SnSi₃ [P3m1, No. 156] was studied in DFT-r2SCAN, where its theoretical band gap E_g equals 0.1 eV.
Within DFT-PBEsol, fcc Pd (at a pressure of 5 GPa) is found to have a V/N of 14 Å^3/atom. When Pd (Fm-3m) at ambient pressure is measured, the volume is 14.75 Å³/atom (diffraction).
Within HSE06@PBE, ZrGe₂Si₃N₈ [C2, No. 5] is found to have a theoretical band gap E_g of 3.2 eV.
A 2D slab of HfTiSe₄ was studied in PW91+SOC, where its theoretical band gap E_g equals 0.0 eV.
Within PBEsol+D3(BJ), Al₅P₃As₂ [I4̄m2, No. 119] is found to have a heat of formation of -0.5 eV atom⁻¹.
Within DFT-r2SCAN, KCo₂As₂ [I4/mmm, No. 139] is found to have a V/N of 19 Å^3/atom.
ZrSeTe [P3m1, No. 156] was studied in PBE+D3(BJ), where its V/N equals 26 Å^3/atom.
Ti₄TeSe₃ [P6̄m2, No. 187] was studied in DFT-PBE, where its theoretical band gap E_g equals 0.0 eV.